Calculated properties

Q: What does GGA-PBEsol give for a NbWGeSi3(010) slab in Amm2, #38 (6.9 Å thin film)?
A: The density of states within about 0.2 eV of the Fermi energy is 0.734 states/eV per atom.

Q: What does PET-OMat-S+D3(BJ) (machine-learned potential) give for a two-dimensional structure of Sn3SSe5 in R3, #146 (1 monolayer)?
A: The ΔHf is -0.31 eV atom⁻¹.

Q: What does HSE06+D3(BJ) give for a two-dimensional structure of Sb2Se3 in Pnma, #62 (2-layer-thick film)?
A: The electron affinity is 4.11 eV.
In the lab, Sb2Se3 (Pnma) shows an electron affinity of 4.15 eV.

Task: estimate the GGA-PBEsol result for a neutral Co vacancy (4-fold site) in Hf4Co7Ge6 in Im-3m (34-atom cell).
Answer: mean outward displacement of first-shell atoms from the defect site -0.076 Å and largest displacement magnitude among host-lattice atoms 0.076 Å

Q: What does AM05 give for a corundum-type V2O3(0001) slab in R-3c, #167 (4.8 Å thin film)?
A: The WF is 2.68 eV.
Experimentally, V2O3 (R-3c) has a work function of 4.9 eV (average for clean surface).

Q: What does PBE+D4 give for Au?
A: The cell volume per atom is 17.3 Å³/atom.
Measurements on it find a volume of 16.96 Å³/atom (diffraction).

Q: What does r²SCAN give for a Cu2InAlO4(10-10) slab in P-3m1, #164 (13.3 Å thin film)?
A: The γ_surf is 0.52 J m⁻².

Q: What does LDA give for InGa2PAs2 in Imm2, #44 (remark: doubtful: it includes the strain energy of another functional's geometry)?
A: The ΔHf is -0.27 eV atom⁻¹.

Q: What does r²SCAN give for a PdNiGe2(010) slab in Pmc21, #26 (12.0 Å thin film)?
A: The WF is 4.25 eV.

Task: estimate the LDA result for a Ta2O5(010) slab in Pmmn, #59 (6.5 Å thin film).
Answer: theoretical E_gap 1.71 eV
Experiment gives bulk Ta2O5 (phase not stated) a band gap of 4.0 eV (approximate).

Task: estimate the LDA result for the (110) surface of InGa2P3 in Cmc21 (11.6 Å film) (remark: doubtful: it includes the strain energy of another functional's geometry).
Answer: γ_surf 0.78 J m⁻²

Task: estimate the GGA-PBEsol result for Al2AsSb in R3m, #160 (remark: doubtful: it includes the strain energy of another functional's geometry).
Answer: ΔHf -0.24 eV atom⁻¹